| formula | space group | system | experiment | theory | remark | result |
|---|---|---|---|---|---|---|
| orthorhombic CoFe3Mn | Imm2, no. 44 | (110) face, film thickness 7.9 Å | - | mBEEF | - | near-Fermi-level density of states (DOS, window half-width ≈ 0.2 eV) 1.208 states/eV per atom; spin polarization ratio near the Fermi energy -43.84 %; largest local magnetic moment (spin contribution) 3.414 μB |
| tetragonal BaCa4Pb3Te8 | I4/mmm, no. 139 | - | - | DFT (PBEsol) | - | volume 33.6 Å3/atom |
| tetragonal Rh5ScTi4 | P4/mmm, no. 123 | (101) face, film thickness 11.7 Å | - | PET-MAD-S 1.6 (machine-learned potential) | - | surface energy per unit area 2.30 J/m^2 |
| tetragonal Bi3Sc8Sn | I4mm, no. 107 | - | - | MACE-MPA-0 (machine-learned potential) | - | E_form -0.55 eV atom⁻¹ |
| tetragonal La2P3Rh4Sc | P-4m2, no. 115 | La_i^{0} defect, supercell of 30 atoms | - | hybrid DFT (HSE06) | - | near-Fermi-level density of states (DOS, window half-width ≈ 0.4 eV) 0.428 states/eV per atom |
| TaIrAl | P-62m | (10-10) surface, 12.8 Å film | - | hybrid DFT (HSE06) | - | calculated band gap Eg 0.00 eV |
| BeZnTe2 | P-4m2 | neutral Be-on-Te antisite, 32-atom cell | - | hybrid DFT (HSE06) | - | average outward displacement of the defect's nearest neighbors -0.201 Å; largest atomic shift in the host crystal 0.585 Å |
| Ba2Cu4Zn5 | C2/m | (001) surface, 12.4 Å film | - | DFT (r2SCAN) | - | surface energy per unit area 0.76 J/m^2 |
| tetragonal Ca2In9La | P4/mmm, no. 123 | Zn_In defect (site 4 of 4), 1 of 18 replaced | - | DFT (r2SCAN) | - | near-Fermi-level density of states (DOS, window half-width ≈ 0.4 eV) 0.458 states/eV per atom |
| trigonal ordered Ga0.25Al0.75P0.25As0.75 | P3m1, no. 156 | V_As^{0} defect (next to 3 Al and 1 Ga), supercell of 32 atoms | - | DFT (r2SCAN) | - | largest local magnetic moment (spin contribution) 0.084 μB |
| tetragonal C2CrNb2W | P4mm, no. 99 | (110) face, film thickness 8.9 Å | - | hybrid DFT (HSE06) | - | work function φ 4.46 eV |
| monoclinic ordered Ga0.5Al1.5NAs | Pm, no. 6 | V_Ga^{0} defect, supercell of 32 atoms | - | HISS+SOC | - | near-Fermi-level density of states (DOS, window half-width ≈ 0.4 eV) 0.135 states/eV per atom |
| monoclinic F5SnW | C2/c, no. 15 | - | - | DFT (PBEsol) | - | bulk modulus B0 31 GPa |
| SrB4O7 | Pmn21 | - | optical gap 10.33 eV (orthorhombic Pmn21, optical absorption edge) | DD-r²SCANH | - | calculated widest band gap in the vicinity of the Fermi level 11.20 eV; calculated ε(lowest unoccupied) − ε(highest occupied) 11.20 eV |
| rhombohedral F3FrPb | R3c, no. 161 | In_Pb defect, 1 of 6 replaced | - | DFT (r2SCAN) | - | total spin magnetic moment of the cell 1 μB; largest local magnetic moment (spin contribution) 0.414 μB |
| orthorhombic BiFr9Sb2 | Immm, no. 71 | - | - | hybrid DFT (HSE06) | - | volume 53.9 Å3/atom |
| triclinic ordered Cs0.5Rb1.5Li2SiO4 | P1, no. 1 | - | - | MS-PBEl | doubtful: it includes the strain energy of another functional's geometry | ΔE_mix vs. P-1 Rb2Li2SiO4 and P-1 Cs2Li2SiO4 0.379 meV atom⁻¹ |
| tetragonal As2CdSi | P-4m2, no. 115 | V_Cd^{0} defect, 32-atom supercell, elemental reference states | - | vdW-DF3-opt1 | doubtful: it includes the strain energy of another functional's geometry | energy of formation 0.41 eV |
| IrNi5 | P-62m | - | - | MACE-MPA-0 (machine-learned potential) | - | minimum optical phonon frequency ω_min at the Γ point (imaginary modes negative) 125.8 cm-1 |
| LiSrP | P63/mmc | neutral P vacancy, 24-atom cell, from the pure elements | - | DFT (PBEsol) | - | energy of formation 4.18 eV |
| Ca2Pd6Sb3 | P31m | Bi substituting for Sb, 1 in 9 | - | DFT (PBEsol) | - | near-Fermi-level density of states (DOS, window half-width ≈ 0.4 eV) 0.417 states/eV per atom |
| BaGeAs | P-6m2 | (11-20) surface, 4.6 Å film | - | optB88-vdW | - | work function φ 3.23 eV |
| tetragonal Ge2Sn | I-4m2, no. 119 | (100) face, H-terminated 8.4 Å slab | - | DFT (PBEsol) | - | calculated band gap Eg 0.41 eV |
| trigonal MoSe2Te4W2 | P3m1, no. 156 | V_W^{0} defect (next to 6 Se), supercell of 36 atoms | - | r²SCAN+rVV10 | - | average outward displacement of the defect's nearest neighbors 0.039 Å; largest atomic shift in the host crystal 0.088 Å |